With PET-OMat-S (machine-learned potential), we obtain for TiNbCN (P3m1) a bulk elastic modulus of 250 GPa. Calculations on MoW2O9 (P-3m1) with LAK (remark: doubtful: it includes the strain energy of another functional's geometry) yield an alloy formation enthalpy from the Pm-3m parent compounds WO$_{3}$ and MoO$_{3}$ of 1.356 meV per atom. With PBEsol, we obtain for ZrGeSi$_{4}$O$_{12}$ (C222) an average distance d$_{avg}$ from Ge to the 4 nearest atoms of 1.741 angstrom. With PBE, we obtain for Ag substituting for Li in LiRuGa4 (P4/mmm) (1 in 4) a length of lattice vector a of 4.424 angstrom, a c of 5.485 angstrom, an avg. dopant–NN distance (10 neighbors) of 2.700 angstrom and a volume change per atom of 2.307 %. Calculations on ordered In$_{0.5}$Ga$_{0.5}$Se (P-3m1) with LDA yield an average volume per atom of 26.0 Å³ per atom. Calculations on a 2D slab of HfZrS$_{2}$Te$_{2}$ (Pm) (2 layers thick) with r²SCAN yield a calculated energy band gap of 0.00 eV. With PBE+D3(BJ), we obtain for Hf$_{3}$ZrTe$_{4}$SSe$_{3}$ (Cm) a formation energy of -1.11 eV per atom. With HSE06, we obtain for a (110) slab of rock-salt zinc oxide (Fm-3m) (9.1 Å thin film) a calculated energy band gap of 1.56 eV. Experimentally, bulk ZnO (P63mc) has a band gap of 3.2 eV (bulk). Calculations on a (111) slab of L12 Ni$_{3}$Fe (8.2 Å thin film) with MACE-MPA-0 (machine-learned potential) yield a surface energy σ of 2.30 J m⁻². Calculations on the (11-20) surface of GaAlN2 (R-3m) (4.4 Å film) with PBEsol yield an average nearest-neighbor distance ⟨d$_{NN}$⟩ of 2.006 angstrom, a z$_{max}$ − z$_{min}$ of the slab's atomic positions of 2.953 angstrom and a closest atom–atom distance of 1.962 angstrom. With PBEsol, we obtain for an Al-for-Sn substitution ($\mathrm{Al_{Sn}}$) in SnSi$_{6}$C (P1) (substituted fraction x = 1/4) an energy of substitution of -0.36 eV. With PBE, we obtain for a Pb-for-Bi substitution ($\mathrm{Pb_{Bi}}$) in ScBi$_{2}$AlO$_{6}$ (R-3) (substituted fraction x = 1/8) a net spin magnetic moment per cell of 0.999 μB and a maximum spin magnetic moment on a single atom of 0.262 μB. Calculations on YInScAlO$_{6}$ (R3) with MACE-MPA-0 (machine-learned potential) yield a formation energy of -3.01 eV per atom. With WC, we obtain for a (001) slab of manganese disulfide (Pa-3) (5.4 Å thin film) a maximum spin magnetic moment on a single atom of 3.027 μB. With rev-vdW-DF2, we obtain for alpha-GeSe (Pnma) a length of lattice vector a of 11.02 angstrom, a unit-cell parameter b of 3.888 angstrom, a c of 4.404 angstrom, a volumetric mass density of 5.334 g/cm^3, an average nearest-neighbor distance ⟨d$_{NN}$⟩ of 2.588 angstrom and an average interlayer spacing of 5.511 angstrom. In experiments on it, a = 10.84 Å (orthorhombic layered alpha phase, powder, Pnma setting, X-ray diffraction reference card, on the paper's own axes) and the density is 5.6 g/cm³ (orthorhombic, 298 K). Calculations on HfTiS$_{2}$Se$_{2}$ (Pm) with PBE+D3(BJ) yield a formation energy of -1.38 eV per atom.